r²SCAN+rVV10 run on cubic MnRhSb [F-43m, cubic] finished: mean atomic volume = 18.7 Å3/atom [observed: volume = 19.34 Å³/atom (diffraction)]
DFT (r2SCAN) run on Hf3TaN [Pm-3m] finished: mean atomic volume = 17.5 Å3/atom
DFT (PBEsol) run on CoNiCu [Imm2] finished: mean atomic volume = 10.7 Å3/atom
MS1 run on tetragonal AgGaHg2S4 [I-42m, tetragonal] finished: mean atomic volume = 24.0 Å3/atom
PET-OMAD-S (machine-learned potential) run on β-HgS finished: mean atomic volume = 25.3 Å3/atom [observed: volume = 25.05 Å³/atom (diffraction)]
DFT (PBEsol) run on Ag2HgI4 [P-42m] finished: mean atomic volume = 36.2 Å3/atom [observed: volume = 36.41 Å³/atom (diffraction)]
DFT (PBEsol) run on monoclinic AsGa2Lu2P2Sb [P2, monoclinic] finished: mean atomic volume = 22.5 Å3/atom
rev-vdW-DF2 run on NbWSiC3 [P3m1] finished: mean atomic volume = 12.4 Å3/atom
PET-MAD-S 1.6 (machine-learned potential) run on tetragonal IrTi2 [I4/mcm, tetragonal] finished: mean atomic volume = 16.7 Å3/atom
r²SCAN+SOC run on tetragonal TaZn2 [I4/mmm, tetragonal] finished: mean atomic volume = 15.0 Å3/atom
DFT (PBEsol) run on monoclinic Ag2La3LiO6 [C2/m, monoclinic] finished: mean atomic volume = 18.6 Å3/atom
WC run on tetragonal SeSn2Te [P4/nmm, tetragonal] finished: mean atomic volume = 28.7 Å3/atom